Simulation summary

Q: What does r²SCAN+U give for Fe3Ca2O7 in C2/m?
A: The magnetic moment is 0.00 μ_B/atom.

Q: What does DFT-r2SCAN give for AlNi2Si3 in R3m?
A: The magnetic moment is 0.00 μ_B/atom.

Q: What does DFT-PBE give for MnCeO3 perovskite in Pnma?
A: The maximum atomic magnetic moment μ_max is 3.17 μB, the Js is 0.64 T, the abs(P(EF)) is 73 % and the lowest energy among non-FM spin configurations, referenced to FM is -25 meV per magnetic atom.

Task: estimate the DFT-r2SCAN result for Rh2Co4Mn3Ge3 in P-3m1.
Answer: magnetic moment 1.26 μ_B/atom

Task: estimate the r²SCAN+rVV10 result for BiBaKCl6 in Pc.
Answer: volumetric mass density 3.68 g/cc, decomposition energy (negative if stable) 37 meV atom⁻¹ and E_coh 3.58 eV atom⁻¹

Q: What does DFT-r2SCAN give for Co2LiO4 in P2/m?
A: The average volume per atom is 9.2 Å³/atom.

Task: estimate the DFT-r2SCAN result for DyLi7S5 in P2/m.
Answer: formation energy per atom -1.69 eV atom⁻¹

Task: estimate the r²SCAN+U result for TiMn2Ni3O8 in Cm.
Answer: volumetric mass density 5.51 g/cc and decomposition energy (negative if stable) 77 meV atom⁻¹

Task: estimate the the RPA on formation and cohesion (on PBEsol's orbitals) result for PtLaAs in P63/mmc.
Answer: RPA energy of formation ΔEf -1.35 eV atom⁻¹

When InP (F-43m) is measured, the bulk modulus is 71 GPa (from measured elastic constants).
Q: What does DFT-r2SCAN give for WZ InP?
A: The B0 is 68 GPa.

Task: estimate the DFT-PBE result for HfCs2Te3 in Cmcm (treated as non-magnetic).
Answer: average volume per atom 46.6 Å³/atom

Task: estimate the r²SCAN+rVV10 result for Ta2NS2 in R-3m.
Answer: volumetric mass density 9.45 g/cc, E_coh 6.74 eV atom⁻¹ and density of states at the Fermi level 0.213 per eV per atom

Task: estimate the DFT-r2SCAN result for MoLiSe2 in P-1.
Answer: volumetric mass density 6.11 g/cc and E_coh 3.97 eV atom⁻¹

When AuRbF4 (I4/mcm) is measured, the density is 5.25 g/cm³ (KBrF4 type, powder, X-ray density).
Q: What does DFT-HSE06 give for AuRbF4 in I4/mcm?
A: The computed lowest direct bandgap is 4.86 eV, the computed band gap with SOC is 4.75 eV and the volumetric mass density is 4.97 g/cc.

As measured, LiAlH4 (P21/c) has a volume of 11.47 Å³/atom (diffraction).
Task: estimate the DFT-r2SCAN result for α-LiAlH4 in P21/c.
Answer: average volume per atom 11.2 Å³/atom

Task: estimate the r²SCAN+rVV10 result for AuCsS3 in P21/c.
Answer: average volume per atom 28.5 Å³/atom